Calculated properties

α-MgCl2 (R-3m)
functional: DFT-LDA
volume: 20.9 Å³/atom
measured: volume 21.88 Å³/atom (diffraction)

GaS (R3m)
functional: PBE+D3(BJ)
volume: 21.4 Å³/atom
measured: GaS (P63/mmc): volume 21.57 Å³/atom (diffraction)

WMoTe4 (C2/m)
functional: rev-vdW-DF2
volume: 25.6 Å³/atom

anhydrite (CaSO4) (Cmcm)
functional: r2SCAN meta-GGA
volume: 12.7 Å³/atom
measured: volume 12.72 Å³/atom (diffraction)